DFT results

crystal	symmetry	case	method	result	measured
γ-gallium selenide	-	neutral gallium on the selenium site (site 2 of 2), periodic cell with 28 atoms	PBE+D3	calculated largest Eg near the Fermi energy 0.530 eV; calculated HOMO-LUMO energy gap ΔEHL 0.000 eV	undoped GaSe (R3m): band gap = 2.01 eV (295 K, photoluminescence peak)
cadmium selenide (CdSe)	-	(110) film, approximately 13 Å thick, with Te on the outermost Se sites	PBE+D4	electron affinity 4.3 eV	-
GeSeTh	No. 139	bismuth at the germanium position, 1 out of 10	r2SCAN	a-axis lattice constant 4.092 Å; c 17.62 Å; mean dopant–neighbour distance over the 8 closest atoms 3.112 Å; per-atom volume change ΔV/V0 1.408 %	-
AgAl2Co(110) slab	No. 123	8.1 Å thick layer	r2SCAN	calculated bandgap energy 0.0 eV	-
Ni5Pd(100) slab	No. 12	3.8 Å thick layer	r2SCAN	density of states N(E) averaged over approximately EF ± 0.2 eV 1.044 states/eV per atom; near-EF spin polarization -71.78 %; max. atomic spin moment ms 0.926 μ_B	-
rocksalt silver chloride(001) slab	-	5.4 Å thick layer	PBEsol	avg. NN distance rNN 2.660 Å; slab thickness d between the centres of the outermost atoms 3.005 Å; separation of the closest pair of atoms 2.660 Å	-
Co3Cu	I4/mmm	(100) surface, 3.5 Å film	revPBE	E_vac − EF 3.6 eV	-
r-boron nitride	No. 160	sheet, 1-layer slab	LDA	electron affinity 1.5 eV	BN (cubic, F-43m): electron affinity = -0.3 eV
GeSn	No. 12	silicon at the germanium position, doped with 16.7% silicon and biaxially strained by +4.5% in the (010) plane	PBEsol	a-axis lattice constant 6.405 Å; lattice parameter b 5.085 Å; c 6.282 Å; mean dopant–neighbour distance over the 8 closest atoms 2.910 Å; per-atom volume change ΔV/V0 -1.761 %	-
CaIn2(11-20) slab	No. 194	4.9 Å thick layer	LDA	calculated bandgap energy 0.0 eV	-
Cu2ClBr	Pmc21	(010) surface, 19.8 Å film	PBEsol	avg. NN distance rNN 2.310 Å; slab thickness d between the centres of the outermost atoms 18.04 Å; separation of the closest pair of atoms 2.248 Å	-
Sc2GaN3	P-3m1	-	PBE	formation enthalpy -1.2 eV atom⁻¹	-